Computed values

## Ca16CrMo15O48 (P-1)
r2SCAN+U results
volume: 12 Å³/atom

## hexagonal GaFe (P6/mmm)
r²SCAN results
bulk modulus: 117 GPa

## trigonal Bi₃Ge₆MoO₁₈ (P3)
r²SCAN results
shear modulus: 32 GPa
Young's modulus: 81 GPa

## orthorhombic zinc tin nitride (ZnSnN₂) (Pmc2₁)
r²SCAN results
shear modulus: 71 GPa
Young's modulus: 184 GPa

## YZrCo7 (R-3m), (10-11) surface
r²SCAN results
surface energy: 2.0 J/m2

## hexagonal Au₃Sr₇ (P6₃mc)
r2SCAN+rVV10 results
formation energy: -0.5 eV/atom

## chalcopyrite CdSnP2 (I-42d)
HSE results
calculated least direct gap: 1.20 eV
observed: band gap 1.17 eV

## orthorhombic lithium aluminum selenide (LiAlSe₂) (Pna2₁)
HSE results
calculated band gap: 4.2 eV
observed: band gap 3.6 eV (powder, optical band gap)

## hexagonal Zr₂BTe (P6₃/mmc)
r²SCAN results
volume: 19 Å³/atom

## monoclinic Fe₂MgCu₃O₈ (C2/m)
r2SCAN+U results
density: 5.24 g/cm³
energy above competing phases: 182 meV/atom
states at Fermi level: 0.18 per eV per atom

## Zn2GaO2N (Cmc21)
r²SCAN results
formation energy: -1.3 eV/atom

## tetragonal Y₂Ba₃O₆ (I4/mmm)
a search for surface states (r2SCAN) results
remark: may differ on a face or cut of like energy
calculated semilocal surface band gap: 2.99 eV